Computed values

Calculations on the CsCl-type MgRh(110) surface [Pm$\bar{3}$m, cubic] (6.5 Å thick film) with PBEsol yield an average distance from each atom to its closest neighbor of 2.627 Å, an extent of the slab's atomic coordinates along the surface normal of 4.501 Å and a minimum distance between any two atoms of 2.580 Å.
With PBE, we obtain for δ-WN [P-6m2] a near-Fermi-level density of states (DOS, window half-width ≈ 0.2 eV) of 0.514 states/eV per atom and an average v$_{F}$ of 7.074 10⁵ m/s.
With PBEsol, we obtain for the ordered In$_{0.4}$Ga$_{0.4}$Al$_{0.2}$P(11$\bar{2}$0) surface [R3m, rhombohedral] (7.9 Å thick film) an average distance from each atom to its closest neighbor of 2.373 Å, an extent of the slab's atomic coordinates along the surface normal of 6.782 Å and a minimum distance between any two atoms of 2.312 Å.
With PBE+D3(BJ), we obtain for P$_{\mathrm{Te}}$ (next to 3 Mo) in ordered W$_{0.5}$Mo$_{0.5}$STe [P3m1, trigonal] (1 in every 8 substituted) a unit-cell parameter a of 3.308 Å, a c-axis length of 12.63 Å, an average distance from the impurity site to the 3 nearest atoms of 2.436 Å and a relative change in volume per atom of -1.862 %.
With PBEsol+D3(BJ), we obtain for V$_{\mathrm{As}}^{0}$ (site 2 of 3) in Al$_{7}$P$_{4}$As$_{3}$ [R3m, rhombohedral] (42-atom supercell) a calculated widest band gap in the vicinity of the Fermi level of 0.572 eV and a calculated HOMO-LUMO gap of 0.000 eV.
Calculations on the ReFe$_{3}$(10$\bar{1}$1) surface [P6$_{3}$/mmc, hexagonal] (8.8 Å thick film) with r2SCAN (remark: doubtful) yield a surface energy of 3.8 J/m^2.
Calculations on the ordered Hf$_{0.5}$Ti$_{0.5}$Si$_{0.5}$Ge$_{0.5}$(010) surface [Pm, monoclinic] (9.2 Å thick film) with PBEsol (remark: doubtful) yield a near-Fermi-level density of states (DOS, window half-width ≈ 0.2 eV) of 0.424 states/eV per atom.
With PBE, we obtain for the Cd$_{3}$SSe$_{2}$(100) surface [I$\bar{4}$m2, tetragonal] (8.6 Å thick film) a surface energy of 0.3 J/m^2.
Calculations on CrNi$_{2}$S$_{4}$ [Fd$\bar{3}$m, cubic] with SevenNet-l3i5 (machine-learned potential) yield a cell volume per atom of 16 A^3/atom.
With PBEsol, we obtain for Sb$_{\mathrm{Ti}}$ in TiSiO$_{4}$ [F$\bar{4}$3m, cubic] (1 in every 4 substituted) an average distance from the impurity site to the 4 nearest atoms of 1.975 Å and a relative change in volume per atom of -5.402 %.
Calculations on Ti$_{3}$Co$_{3}$SiGe$_{2}$ [P$\bar{6}$, hexagonal] with PBEsol yield a near-Fermi-level density of states (DOS, window half-width ≈ 0.4 eV) of 0.752 states/eV per atom and a largest local spin magnetic moment μ$_{spin}$ of 0.001 μ_B.
With MACE-MPA-0 (machine-learned potential), we obtain for H$_{\mathrm{i}}^{0}$ in ScZnSi [P$\bar{6}$m2, hexagonal] (36-atom supercell, referenced to the pure elements) (remark: doubtful: it relaxed to a cell whose proportions differ from the given one's by over 8%) an energy of formation of -0.1 eV.
Calculations on V$_{\mathrm{Al}}^{0}$ in α-NaAlO$_{2}$ (biaxial ε$_{∥}$ = +1.2%, (0001) plane in the ordered lattice's basis, cell size 28 atoms) with PBE+rVV10L yield a calculated widest band gap in the vicinity of the Fermi level of 4.213 eV and a calculated HOMO-LUMO gap of 0.000 eV.
With PBE+D3(BJ), we obtain for a (10-11) film of CaZn2Sb2 (about 14 Å thick, with Sn for the outermost Zn) an ionization energy of 3.7 eV.
With LDA+U, we obtain for S substituting for Br (1-fold site) in TiBr4 [C2/c] (12.5% S) a calculated widest band gap in the vicinity of the Fermi level of 0.764 eV and a calculated HOMO-LUMO gap of 0.000 eV.
In the lab, YTaO4 (P2/c) shows an optical gap of 5.1 eV (at an unstated temperature, from absorption and luminescence, on a powder). With r2SCAN, we obtain for a neutral O vacancy (next to 1 Ta and 2 Y) in YTaO4 [I-4m2] (30-atom cell) (remark: doubtful: the k-mesh, or the interpolation on it, may be too coarse) a calculated widest band gap in the vicinity of the Fermi level of 2.725 eV.
With rev-vdW-DF2, we obtain for a freestanding sheet of ordered MoS$_{0.5}$Se$_{1.5}$ [Pmn2$_{1}$, orthorhombic] (2 ML) (remark: doubtful) an EA of 4.6 eV.
With LDA, we obtain for the BeGeAs$_{2}$(11$\bar{2}$0) surface [R3m, rhombohedral] (3.8 Å thick film) an average distance from each atom to its closest neighbor of 2.226 Å, an extent of the slab's atomic coordinates along the surface normal of 2.386 Å and a minimum distance between any two atoms of 2.165 Å.
Calculations on the (010) surface of TaNb2C3 [Immm] (6.7 Å film) with r2SCAN (remark: doubtful: it includes the strain energy of another functional's geometry) yield a surface energy of 1.6 J/m^2.
Experimentally, LiTaO3 (R3c) has a volume of 10.57 Å³/atom (293 K, diffraction). With MACE-MPA-0 (machine-learned potential), we obtain for LiNbO3-type LiTaO$_{3}$ a cell volume per atom of 11 A^3/atom.
With PBEsol, we obtain for the (100) surface of Pd2GaSb [Pmn21] (5.6 Å film) a workfunction of 4.6 eV.
With LDA, we obtain for the (001) surface of WCr2Si6 [C222] (12.8 Å film) (remark: doubtful: it includes the strain energy of another functional's geometry) a surface energy of 2.2 J/m^2.
Calculations on Zn$_{\mathrm{Al}}$ (site 1 of 6) in ordered AlAs$_{0.5}$Sb$_{0.5}$ [P3m1, trigonal] (with 4.17% zinc) with r2SCAN yield a unit-cell parameter a of 4.164 Å, a c-axis length of 20.78 Å, an average distance from the impurity site to the 4 nearest atoms of 2.504 Å and a relative change in volume per atom of -0.320 %.
Experimentally, CsI (Pm-3m) has an ionisation energy of 6.4 eV (photoemission threshold). With revPBE+D3, we obtain for the B2 CsI(110) surface (13.2 Å thick film) an ionization energy of 4.8 eV.